| Compound | Symmetry | System | Theory | Result | measured |
|---|---|---|---|---|---|
| wurtzite MgTe | - | S_Te defect, 1 in 18 | PBEsol | unit cell dimension a 4.531 Å; c 7.355 Å; average distance from the dopant site to its 4 nearest neighbors 2.504 Å; relative change in mean atomic volume -2.168 % | - |
| ordered Bi₂Se₂.₅Te₀.₅ | C2/m | - | PBE+D3(BJ) | unit cell dimension a 19.29 Å; cell parameter along the b axis 4.184 Å; c 7.241 Å; calculated density 7.781 g/cc; average nearest-neighbor distance 2.919 Å; conventional-cell β 97.22 deg | - |
| ordered In₀.₇₅Ga₀.₂₅Se | P3m1 | - | PBE+D3(BJ) | unit cell dimension a 3.962 Å; c 16.60 Å | - |
| SiGe7 | R3m | under +1.6% of biaxial strain in the (111) plane | PBEsol | unit cell dimension a 8.121 Å; c 9.719 Å | - |
| lautite (CuAsS) | - | - | r2SCAN | unit cell dimension a 11.34 Å; cell parameter along the b axis 3.770 Å; c 5.410 Å | a = 11.347, b = 3.753, c = 5.453 Å (298 K, diffraction, on the paper's own axes) |
| ordered In₀.₅Ga₀.₅As₀.₅Sb₀.₅ | P3m1 | Si_Ga defect, 1 in 9 | PBEsol | unit cell dimension a 4.310 Å; c 7.107 Å; average distance from the dopant site to its 4 nearest neighbors 2.531 Å; relative change in mean atomic volume 0.177 % | - |
| Ti₂PbBaO₆ | I4mm | Cu_Pb defect, 1 in 4 | PBEsol | unit cell dimension a 5.518 Å; c 8.521 Å; average distance from the dopant site to its 8 nearest neighbors 2.424 Å; relative change in mean atomic volume 2.264 % | - |
| ZnPd | - | (101) slab, about 9 Å thick | PBE | unit cell dimension a 2.914 Å; cell parameter along the b axis 4.477 Å; average nearest-neighbor distance 2.628 Å; geometric thickness (center to center of the outermost atoms) 6.872 Å | - |